sX-LDA run on LiAlSe2 (lithium aluminum selenide) in I-42d, #122 finished: calculated VBM–CBM gap = 3.54 eV [experiment: LiAlSe2 (Pna21): band gap = 3.6 eV (powder, optical band gap)]
HSE12 run on Hg4BeTe5, (010)-oriented slab, with a thickness of about 9 Å, orientation given in the ordered crystal's own axes finished: calculated VBM–CBM gap = 1.82 eV
HSE06 run on NiRh4 in Immm, #71, (001) facet, 6.6 Å thick film finished: calculated VBM–CBM gap = 0.00 eV
PBEsol run on ScRuCoP2 in I-4m2 finished: calculated VBM–CBM gap = 0.00 eV
PBEsol run on PdCo3Fe4 in I41/amd, #141, (110) facet, 10.2 Å thick film finished: calculated VBM–CBM gap = 0.00 eV
HISS run on Cu2HgIn2S5 in Cm, (010) surface, 5.9 Å film finished: calculated VBM–CBM gap = 0.71 eV
revTPSS run on K2NiF4-type calcium orthogermanate finished: calculated VBM–CBM gap = 3.52 eV
PBEsol run on LaMoO4 in C2/c, (010) surface, 17.2 Å film finished: calculated VBM–CBM gap = 0.00 eV